DFT results

Compound; Space group; Case; Method; Remark; Volume [Å³ per atom]; measured
Sc3Ag2Zn; P4/mmm, tetragonal; -; AM05; -; 19.0; -
AgLaSn; P63/mmc; -; SevenNet-0 (machine-learned potential); -; 27.4; -
Ag3CuNi2Sn2; Amm2, orthorhombic; -; DFT-PBEsol; -; 15.5; -
K3Bi3TeS2Se3; Cm, monoclinic; -; DFT-PBEsol; -; 29.7; -
W2RuAg; Cmmm, orthorhombic; -; optB88-vdW; -; 15.5; -
ordered In0.5Ga0.5S0.5Se0.5; Cm, monoclinic; under biaxial strain of -0.75% in the (001) plane; r2SCAN+D3(BJ); -; 23.9; -
AsFCl2; Cm; at 1.5 GPa; rVV10; -; 22.5; -
wurtzite MgO; P63mc; -; PET-OMAD-S (machine-learned potential); -; 11.9; MgO (Fm-3m): volume 9.34 Å³/atom (diffraction)
inverse spinel MgIn2O4; Imma, orthorhombic; -; DFT-r2SCAN; -; 12.5; -
BaCuAs; P-6m2, hexagonal; -; DFT-PBEsol; -; 24.1; -
wurtzite BP; -; uniaxial strain ∥ [0001]: -1.2%; DFT-r2SCAN; -; 11.5; unstrained BP (F-43m): volume 11.68 Å³/atom (diffraction)
In2Ge2S7; C2/m, monoclinic; -; DFT-PBEsol; -; 23.8; -
ordered Mg0.25Cd0.75O; I4/mmm, tetragonal; -; DFT (LDA); -; 11.9; -
CsMg4PAs2; P4/mmm, tetragonal; P = 1.5 GPa; r2SCAN+D3(BJ); -; 24.6; -
Mg2SiO4; P-3m1, trigonal; -; PET-OMAD-S (machine-learned potential); -; 10.5; Mg2SiO4 (Pnma): volume 10.34 Å³/atom (diffraction)
ThCr2Si2-type SrRh2As2; -; -; AM05; -; 19.3; -
ordered Mg0.2Zn0.8Se0.6Te0.4; R3m, rhombohedral; under biaxial strain of -1% in the (0001) plane; PET-OMat-S (machine-learned potential); -; 26.4; -
CoNiTe2O2; P4mm, tetragonal; -; DFT-r2SCAN; doubtful; 17.9; -
ordered Si2.5Ge1.5C; Cm, monoclinic; -; DFT-r2SCAN; -; 16.1; -
YSc2InN4; Pmmm, orthorhombic; under biaxial strain of +1.5% in the (010) plane; DFT-r2SCAN; -; 12.9; -
ordered In0.25Ga0.25Al0.5Sb; P-4m2, tetragonal; -; PBEsol+D3; -; 29.7; -
In2Ga2N3As; Pmm2; -; DFT-PBEsol; -; 15.8; -
Heusler NbRu2Al; -; -; optB88-vdW; -; 14.9; volume 14.43 Å³/atom (diffraction)
KMg4SbBi2; P4/mmm, tetragonal; uniaxial strain ∥ [001]: +1.6%; WC; -; 31.4; -